DFT results

DFT (PBEsol) predicts that NbAuAl [P-6m2] has a bulk resistivity at room temperature of 50.0 micro-ohm cm. r2SCAN meta-GGA predicts that TaHfMo2P4 [Amm2] (on the lattice of TaNbMo2P4) has a bulk resistivity at room temperature of 27.7 micro-ohm cm. r2SCAN meta-GGA gives MgAuIn [F-43m] a bulk resistivity at room temperature of 6.1 micro-ohm cm. DFT (PBEsol) gives Sr2ZnAl6 [C2/m] a bulk resistivity at room temperature of 22.4 micro-ohm cm. DFT (PBEsol) predicts that PtCuAl2 [I4/mmm] has a bulk resistivity at room temperature of 10.1 micro-ohm cm. DFT (PBEsol) gives RhPt3 [Pm-3m] a bulk resistivity at room temperature of 8.2 micro-ohm cm. r2SCAN meta-GGA gives NbZnIn2 [P4/mmm] a bulk resistivity at room temperature of 39.9 micro-ohm cm. r2SCAN meta-GGA gives Ir2PdZn4 [I4/mmm] a bulk resistivity at room temperature of 6.8 micro-ohm cm. DFT (PBEsol) predicts that CaZnAl6 [P4/mmm] has a bulk resistivity at room temperature of 28.1 micro-ohm cm. DFT (PBEsol) gives Zr6PdIn [Pm-3] a bulk resistivity at room temperature of 73.6 micro-ohm cm. DFT (PBEsol) gives ZrRuAuZn [I-4m2] a bulk resistivity at room temperature of 14.9 micro-ohm cm. DFT (PBEsol) predicts that HfPd2Al [P63/mmc] has a bulk resistivity at room temperature of 21.2 micro-ohm cm. DFT (PBEsol) predicts that Ru2InSn [P4/mmm] has a bulk resistivity at room temperature of 6.6 micro-ohm cm. DFT (PBEsol) predicts that ScNb5 [Cmmm] (remark: doubtful) has a bulk resistivity at room temperature of 76.0 micro-ohm cm. DFT (PBEsol) predicts that Nb2PtSi2 [Immm] has a bulk resistivity at room temperature of 25.2 micro-ohm cm. r2SCAN meta-GGA predicts that ZrNb3C2N2 [P3m1] has a bulk resistivity at room temperature of 93.0 micro-ohm cm. DFT (PBEsol) predicts that AlZr6Sn [P-6m2] has a bulk resistivity at room temperature of 73.1 micro-ohm cm. r2SCAN meta-GGA predicts that LaZnAl [P4/nmm] has a bulk resistivity at room temperature of 47.4 micro-ohm cm. DFT (PBEsol) gives Ni6Cu2C [Fm-3m] a bulk resistivity at room temperature of 6.9 micro-ohm cm. DFT (PBEsol) predicts that LaScNi2Al4 [Amm2] has a bulk resistivity at room temperature of 70.6 micro-ohm cm. r2SCAN meta-GGA gives SrZnInGe2 [Imm2] a bulk resistivity at room temperature of 22.2 micro-ohm cm. DFT (PBEsol) predicts that WRh5 [P-62m] has a bulk resistivity at room temperature of 15.5 micro-ohm cm. DFT (PBEsol) predicts that ScY2P [R-3m] has a bulk resistivity at room temperature of 82.1 micro-ohm cm. r2SCAN meta-GGA predicts that AuCu7 [Fm-3m] has a bulk resistivity at room temperature of 2.8 micro-ohm cm. DFT (PBEsol) predicts that Hf2InC MAX phase [P63/mmc] (at 12 GPa) has a bulk resistivity at room temperature of 10.7 micro-ohm cm. In the lab, Hf2InC (P63/mmc) at ambient pressure shows a resistivity of 20 μΩ cm (polycrystal, 295 K). r2SCAN meta-GGA gives LaCu2Ag3 [P6/mmm] (remark: doubtful) a bulk resistivity at room temperature of 29.8 micro-ohm cm. DFT (PBEsol) predicts that CaNb2Ir2 [I4/mmm] has a bulk resistivity at room temperature of 19.7 micro-ohm cm. DFT (PBEsol) gives AlZn [I41/amd] a bulk resistivity at room temperature of 3.7 micro-ohm cm. r2SCAN meta-GGA predicts that InLa2Zn3Al4 [P-4m2] has a bulk resistivity at room temperature of 18.2 micro-ohm cm. r2SCAN meta-GGA predicts that ZrPdGeSi [Pmn21] (on the lattice of ZrNiGeSi) has a bulk resistivity at room temperature of 60.3 micro-ohm cm. DFT (PBEsol) predicts that BaIrNiAg [R3m] has a bulk resistivity at room temperature of 20.5 micro-ohm cm. r2SCAN meta-GGA gives ZrVCu2Ge4 [P4mm] a bulk resistivity at room temperature of 34.0 micro-ohm cm.